{"compound": "Li-Hf-Rh-Sn compound LiHfRhSn", "space_group": "#216", "method": "MGGAC", "calculated band-gap energy [eV]": 1.52}
{"compound": "C2Cl4N3P", "space_group": "Cmcm", "system": "at 0.5 GPa", "method": "evGW0@r2SCAN", "calculated band-gap energy [eV]": 6.57}
{"compound": "S1 Se2 Y2", "space_group": "#160", "method": "LDA (VWN)", "calculated band-gap energy [eV]": 1.90}
{"compound": "KGaSiS4", "space_group": "I-4", "system": "I-4 order with 100% unlike pairs", "method": "rSCAN", "calculated band-gap energy [eV]": 3.57}
{"compound": "CuAu-ordered Ga2PAs", "space_group": "P-4m2", "system": "-1% biaxial strain in the (001) plane", "observed": "unstrained Ga2PAs (alloy, F-43m): band gap 2.0 eV (300 K)", "method": "HSE06@PBE", "calculated band-gap energy [eV]": 1.75}
{"compound": "Al5 As5 Ga1 Se1", "space_group": "#1", "system": "at the lattice parameters of ScAl5As5Se", "method": "HSE06", "calculated band-gap energy [eV]": 0.00}
{"compound": "Ba1 Ge1 O6 Os1", "space_group": "#149", "method": "HSE06", "calculated band-gap energy [eV]": 1.41}
{"compound": "Pd-Cu-Ga compound Pd2CuGa", "space_group": "#123", "system": "+1.6% biaxial strain parallel to (001)", "method": "HISS", "calculated band-gap energy [eV]": 0.00}